Computed values

compound  symmetry  functional  theoretical electronic band gap [eV]  experiment
CsK2As  Fm-3m  QSGW  2.4  -
Li4CaSeI4  I4/mmm  HSE06  3.9  -
AgSc2O2(PO4)  P-1  r2SCAN+rVV10  3.3  -
Li2C2O4·10H2O  P-1  HSE06  5.3  -
Cs2Pd3Se4  Fmmm  HSEsol  1.8  -
Fr2ScInCl6  Fm-3m  HSEsol  3.6  -
BaNi2TiO6  C2/m  r2SCAN+U  0.8  -
KHf2V3O12  R-3c  HSE06  4.5  -
BiScSe3  R-3  r2SCAN+rVV10  1.4  -
Si5C2O14  P-4n2  PBE0  8.4  -
TiSe2  Fd-3m  r2SCAN+rVV10  0.0  TiSe2 (1T, normal state (1x1x1), P-3m1): band gap 0.08 eV (300 K, ARPES)
Ca2Bi2(PO4)3Cl  P1  r²SCAN  4.2  -
AuIrO4  C2/m  r²SCAN  0.0  -
Fe3NbO6  Cc  r²SCAN  0.2  -
Ca3Zr4As3  P4/nbm  r²SCAN  0.0  -
ordered CuTiTa0.8Nb0.2O5  P21  HSE06  2.5  -
Zn3Si5P6  R3  LAK  1.9  -
ScTi3O6  I213  r2SCAN+U  0.8  -
CuGeC  C2  r²SCAN  0.0  -
Fe9C  P63mc  r²SCAN  0.0  -
CaAlC2  C2/m  r2SCAN+rVV10  0.2  -
BiFe2AsO6  Cmc21  r2SCAN+U  2.5  -
Ca7LaCo8N8  P-4m2  r²SCAN  0.0  -
Ba4Ti3V(BO3)8  R-3c  r2SCAN+rVV10  0.9  -